Computed values

trigonal ClSbV in P3m1, lattice parameters set to TaSbCl values by vdW-DF-cx (remark: doubtful) => N(E) within ~0.2 eV of E_F 0.621 states/eV per atom, spin polarization ratio near the Fermi energy -15.21 %
RuCoAl2 in Fm-3m by PBE => a-axis length 5.869 Å, crystallographic density D_x 7.030 g/cm3, ⟨d_NN⟩ 2.541 Å
Zn3O2S in Imm2, at 12 GPa by LDA (remark: doubtful) => hole effective mass (harmonic mean over directions) 0.446 m_0
tetragonal BiBrO in P4/nmm by PBE+D3(BJ) => crystallographic density D_x 8.042 g/cm3, ⟨d_NN⟩ 2.623 Å, a-axis length 3.940 Å, unit-cell edge length c 8.109 Å, average distance from the Br site to its 17 nearest neighbors 3.601 Å; vs measured: density 8.1 g/cm³, a = 3.92, c = 8.09 Å (PbFCl type)
tetragonal strontium hafnium tin oxide Sr2HfSnO6 in P4/mmm by r2SCAN (remark: doubtful: it includes the strain energy of another functional's geometry) => enthalpy of formation -3.12 eV atom⁻¹
orthorhombic Ge7Sn3 in Imm2 by SevenNet-l3i5 (machine-learned potential) => VRH shear modulus G 18.18 GPa, aggregate Young's modulus Y (VRH) 49.07 GPa, polycrystalline Poisson's ratio ν (Hill average) 0.349, Vickers hardness H_V from an empirical formula 2.746 GPa, speed of sound (longitudinal, polycrystalline) 3.838 km s⁻¹, v_t (polycrystal) 1.847 km s⁻¹
wurtzite AlSb by GW (G0W0@PBEsol) => calculated direct band gap 1.640 eV; vs measured: AlSb (phase not stated): smallest direct gap 2.2 eV (77 K)
W3MoGe3Si5 in P4mm, +1.2% biaxial strain in the (001) plane by PET-OMAD-S (machine-learned potential) => volume per atom 14.2 Å3/atom
tetragonal Ba2BiO6Sb in P4/mmm by CHGNet 0.3.0 (machine-learned potential) => elastic stiffness c44 17.90 GPa, polycrystalline Poisson's ratio ν (Hill average) 0.373, speed of sound (longitudinal, polycrystalline) 4.998 km s⁻¹, v_t (polycrystal) 2.246 km s⁻¹, θ_D^el 295.3 K
tetragonal gallium aluminum arsenide Ga2Al3As5 in I-4m2 by PBE => electron band mass 0.07 m_0
orthorhombic niobium tungsten molybdenum sulfide NbW2MoS8 in Pmm2 by PBE => N(E) within ~0.4 eV of E_F 0.227 states/eV per atom
hexagonal hafnium chromium phosphide Hf9Cr4P in P63/mmc by PBE => maximum atom-resolved spin moment 0.000 μB
NiAs-type AsTi in P63/mmc by r2SCAN => a-axis length 3.670 Å, unit-cell edge length c 6.041 Å, crystallographic density D_x 5.786 g/cm3, ⟨d_NN⟩ 2.602 Å, d_min(Ti–first shell) 2.602 Å, longest Ti–neighbour distance in the first coordination sphere 2.602 Å; vs measured: a = 3.63, c = 6.14 Å (B8)
rhombohedral yttrium aluminum oxide YAlO3 in R-3c, at 2 gigapascals by PBEsol => a-axis length 5.241 Å, unit-cell edge length c 12.55 Å, crystallographic density D_x 5.469 g/cm3, ⟨d_NN⟩ 1.950 Å, shortest Al nearest-neighbor distance 1.881 Å; vs measured: YAlO3 (orthorhombic perovskite, Pnma) at ambient pressure: density 5.35 g/cm³
Cd3HgSe2Te2 in Pmm2 by PBE+D3 => volume per atom 32.3 Å3/atom
monoclinic tantalum platinum sulfide TaPtS4 in P2/m, lattice parameters set to VPtS4 values by PBE => N(E) within ~0.2 eV of E_F 0.572 states/eV per atom
orthorhombic HfO8Si2W in Imm2 by r2SCAN => calculated E_gap 0.64 eV
monoclinic Ge5Si4Sn in Cm, uniaxial strain ∥ [010]: +1.5%, transverse dimensions constant by GFN1-xTB (tight binding) => energy relative to the unstrained structure 2.041 meV/atom, axial stress under uniaxial loading (tensile positive) 1.801 GPa
hexagonal sodium magnesium phosphide NaMgP in P63mc by LDA => calculated direct band gap 0.854 eV
BiS6Sb3, two-dimensional (2D) nanosheet, isotropic in-plane strain of -0.8% by PW91 => EA 4.96 eV
monoclinic Ni3Sn4 intermetallic in C2/m, under biaxial strain of -0.5% in the (001) plane by PET-OMAD-S (machine-learned potential) => volume per atom 17.4 Å3/atom; vs measured: unstrained Ni3Sn4 (C2/m): volume 17.86 Å³/atom (diffraction)
trigonal BrClCu2 in P3m1, under biaxial strain of +1.6% in the (0001) plane by GFN1-xTB (tight binding) => volume per atom 22.9 Å3/atom
trigonal AsGa2InP2 in P3m1 by r2SCAN => electron band mass 0.10 m_0
rhombohedral Al5As3Sb2 in R3m by MACE-MPA-0+D3(BJ) (machine-learned potential) => VRH shear modulus G 29.42 GPa, aggregate Young's modulus Y (VRH) 77.92 GPa, elastic stiffness c11 118.0 GPa, elastic stiffness c12 51.38 GPa, elastic stiffness c13 48.38 GPa, elastic stiffness c33 132.6 GPa
SrFCl in P4/nmm, on the lattice of BaFCl by GLLB-SC => electron band mass 0.46 m_0
CsCl-type FeV by r2SCAN (remark: doubtful) => elastic stiffness c12 56.67 GPa, elastic stiffness c44 96.17 GPa, maximum atom-resolved spin moment 2.575 μB, polycrystalline Poisson's ratio ν (Hill average) 0.184, speed of sound (longitudinal, polycrystalline) 5.961 km s⁻¹, v_t (polycrystal) 3.710 km s⁻¹; vs measured: ordered moment 0.91 μB (for Fe, ordered alloy, average Fe moment)
rhombohedral lead mercury sulfide PbHgS2 in R3m, at 3 gigapascals by HSE06@PBE => calculated E_gap 0.88 eV
AuSbSe2 in P3m1 by PBEsol => crystallographic density D_x 6.950 g/cm3, ⟨d_NN⟩ 2.581 Å, a-axis length 4.637 Å, unit-cell edge length c 6.117 Å, average distance from the Au site to its 4 nearest neighbors 2.684 Å
rhombohedral C2HfSi in R3m by PET-OMat-S (machine-learned potential) => bulk modulus K 159 GPa
monoclinic silver gallium telluride AgGaTe2 in C2/m by r2SCAN => volume per atom 24.8 Å3/atom; vs measured: AgGaTe2 (I-42d): volume 29.51 Å³/atom (diffraction)
YIn4N5 in I4/m, -0.75% biaxial strain in the (001) plane by r2SCAN => lattice strain Δd/d_0 of the (001) planes 0.679 %
MnFeNi2 in Pmmm, +3.6% shear strain between [010] and [001] by PBEsol (remark: not the ground state) => N(E) within ~0.2 eV of E_F 1.252 states/eV per atom, Fermi velocity averaged over the Fermi surface 2.230 10⁵ m/s, spin polarization ratio near the Fermi energy 38.36 %, maximum atom-resolved spin moment 2.277 μB, energy relative to the unstrained structure 6.406 meV/atom, shear stress σ_s 5.356 GPa